Computed values

| crystal | symmetry | case | theory | remark | result | measured |
|---|---|---|---|---|---|---|
| Pu4 S3 Se1 | Pm-3m | +1.6% equibiaxial strain in (001) | HSEsol | - | calculated bandgap energy 0.0 eV | - |
| alpha-TeO2 | P4_12_12 | +3% equibiaxial strain in (001) | HSE06 | - | calculated smallest valence-to-conduction band gap at the same k-point 4.066 eV; median photon energy hν for optical transitions 7.765 eV; strain energy 4.881 meV per atom; mean in-plane stress σ∥ (positive = tensile) 1.971 GPa | unstrained TeO2 (alpha-TeO2 (paratellurite), P41212): smallest direct gap 3.79 eV (powder, diffuse reflectance spectroscopy) |
| As1 C2 Ge1 Mo4 | P-6m2 | in the unit cell of Cr4GeC2As | HSE06 | - | near-Fermi-level density of states (DOS, window half-width ≈ 0.2 eV) 0.437 states/eV per atom | - |
| WGe2 | Pnma | - | r²SCAN-L | - | reflectance R at λ = 589 nm 47.53 %; refractive index at 589 nm 5.079; extinction coefficient at 589 nm 1.329; refractive index at 193 nm 1.825; extinction coefficient at 193 nm 3.639 | - |
| S4 Se6 Ti5 | C2/m | C2/m-type order, 23% pairs of dissimilar atoms | r²SCAN+D3(BJ) | - | theoretical density 4.490 g/cc; average nearest-neighbour interatomic distance 2.478 Å; lattice parameter along the a axis 13.33 Å; lattice constant b 3.479 Å; lattice parameter c 13.42 Å; cell angle beta (conventional cell) 91.05 degrees | - |
| CH3F | P2_1/c | - | r²SCAN+D3(BJ) | - | heat of formation -0.6 eV/atom | - |
| Al1 C3 Mo1 Nb2 | R3m | - | PBEsol | - | theoretical density 7.114 g/cc; average nearest-neighbour interatomic distance 2.116 Å; lattice parameter along the a axis 3.098 Å; lattice parameter c 29.05 Å; average nearest-neighbor distance at the 3-coordinate Mo site 2.050 Å | - |
| Al15 La3 O37 Si5 | Cc | - | PBEsol | doubtful: the cell isn't fully relaxed | reciprocal of the direction-averaged inverse hole effective mass 7.351 m0; Voigt–Reuss–Hill shear modulus 60.86 GPa; modulus of elasticity (Hill average) 153.4 GPa; polycrystalline Poisson's ratio ν (Hill average) 0.260; polycrystalline longitudinal sound velocity 6.659 km s⁻¹ | - |
| Cu1 O6 V2 | P-1 | - | r2SCAN | - | largest local spin magnetic moment μ_spin 0.662 μ_B | ordered moment 0.72 μB (for Cu, assuming one of two possible magnetic structures, extrapolated to 0 K, by neutron diffraction, on a powder) |
| TaW7 | C2/m | +0.8% uniaxial strain along [100] | SevenNet-0 (machine-learned potential) | - | cell volume per atom 16 Å³ per atom | - |
| Ba2 Ir1 O4 | I4/mmm | - | HSE06 | - | cell volume per atom 15 Å³ per atom | - |
| As4 Cd1 Ge2 Mg1 | C2 | C2 atomic arrangement | PBEsol | - | cell volume per atom 25 Å³ per atom | - |